Calculated properties

Si2GeSn (Pmm2), +3% biaxial strain in the (001) plane, other dimensions held by PW91 → calculated bandgap energy 0.00 eV
Ca2AuN (Fm-3m), at 7.5 GPa by r²SCAN → lattice parameter a 6.522 Å, calculated density 6.971 g/cc, average nearest-neighbour interatomic distance 2.824 Å, minimum distance from Ca to its nearest neighbors 2.824 Å, first-shell Ca bond distance (max.) 2.824 Å, volumetric change -8.414 %
CoPt$_{3}$Si$_{4}$ (Pm, no. 6) by PET-OMat-S (machine-learned potential) (remark: without LO-TO splitting) → ω$_{max}$(Γ) 442 cm^-1
GeInOSc (R$\bar{3}$m, no. 166) by r²SCAN → DOS within ~0.2 eV of E$_{F}$ 0.345 states/eV per atom
CoGe$_{2}$Ir (P2$_{1}$, no. 4) by MACE-MPA-0 (machine-learned potential) → E$_{f}$ -0.19 eV per atom
fcc nickel by PBE → average volume per atom 10.9 Å³ per atom; vs lab value: volume 10.94 Å³/atom (diffraction)
NbO$_{4}$Sb (Cmmm, no. 65) by PET-OMat-S (machine-learned potential) (remark: without LO-TO splitting) → ω$_{max}$(Γ) 627 cm^-1
CN$_{3}$Zr$_{4}$ (Pm$\bar{3}$m, no. 221) by PBEsol → E$_{f}$ -1.74 eV per atom